Calculations on In2GaP2As(010) (Cm, no. 8) (8.2 Å thick layer) with hybrid DFT (HSE06) yield an electron affinity of 3.66 eV.
Calculations on In4HfSn2O12 (P1) with MACE-MPA-0 (machine-learned potential) yield a shear modulus (Hill average) of 63.08 GPa, a Young's modulus (Hill average) of 168.2 GPa, a highest zone-centre vibration of the computed cell of 666.7 cm⁻¹, an energy of mixing from In4Sn3O12 and In4Hf3O12 in the P1 structure of 1.887 meV/atom, a Poisson's ratio (Hill average) of 0.333 and a longitudinal speed of sound in a polycrystal of 5.832 km/s.
With HSE12s, we obtain for Te_{Ti} (q = 0) (9-fold site) in Ti3Te2 (titanium telluride) (I4/mmm, no. 139) (45-site supercell) a density of states within about 0.4 eV of the Fermi level of 0.512 states/eV per atom.
Calculations on F_{i} (q = 0) in Ca6FeN5 (calcium iron nitride) (P63/mcm, no. 193) (24-site supercell) with MS0 yield a net spin moment of the cell of 5 μB and a largest spin moment on one atom of 2.223 μB.
Calculations on a (10-10) film of Ca2Cu3 (about 11 Å thick) with hybrid DFT (HSE06) yield a work function of 3.11 eV.
Calculations on the (110) surface of Zn2SnO4 (Cmmm) (4.8 Å film) with hybrid DFT (HSE06) yield a computed smallest direct gap of 3.352 eV.
With DFT-LDA, we obtain for iron indium selenide(101) (I-42m, no. 121) (5.1 Å thick layer) (remark: doubtful: it includes the strain energy of another functional's geometry) a surface energy of 0.41 J/m2.
Calculations on Mo3Ni2N (molybdenum nickel nitride) (P4132, no. 213) with DFT (r2SCAN) yield a lattice constant a of 6.609 Å. In experiments on Mo3Ni2N (P4132), a = 6.634 Å (synchrotron powder X-ray diffraction).
With DFT (r2SCAN), we obtain for La2Zn6Ge3 (lanthanum zinc germanide) (P-62m, no. 189) a lattice constant a of 7.672 Å, a lattice constant c of 4.137 Å, a density of 6.992 g/cm³, a mean distance to the nearest neighbour of 2.645 Å and a shortest distance between two atoms of 2.489 Å. As measured, La2Zn6Ge3 (P-62m) has a = 7.709, c = 4.15 Å (diffraction).
With BEEF-vdW, we obtain for KBa2O6I (R-3, no. 148) a computed widest gap near the Fermi level of 3.166 eV and a computed gap between filled and empty levels of 3.166 eV.
With DFT (PBEsol), we obtain for Sn5Ge8Si (Imm2, no. 44) a density of states within about 0.4 eV of the Fermi level of 0.103 states/eV per atom.
Calculations on Cu2HgSnTe4 (I-42m) with vdW-DF3-opt2 yield a computed gap between filled and empty levels of 0.000 eV.
With TM, we obtain for STO(010) (P21/m, no. 11) (5.8 Å thick layer) an ionization energy of 5.09 eV. When SrTiO3 (cubic perovskite, Pm-3m) is measured, the ionisation energy is 7.5 eV ((001) face, photoelectron spectroscopy).
Calculations on Mg3LaY2Ir3 (Amm2) with DFT (PBEsol) yield a lowest optical phonon at the zone centre (negative if imaginary) of 74.84 cm⁻¹.
With r²SCAN+D3(BJ)-ATM, we obtain for Ag3GaBi3S8 (silver gallium bismuth sulfide) (R-3m, no. 166) a density of states within about 0.4 eV of the Fermi level of 0.259 states/eV per atom.
With rev-vdW-DF2, we obtain for a two-dimensional structure of InAlS2Se (Cmc21, no. 36) (2-layer) a cleavage energy of 0.27 J/m2.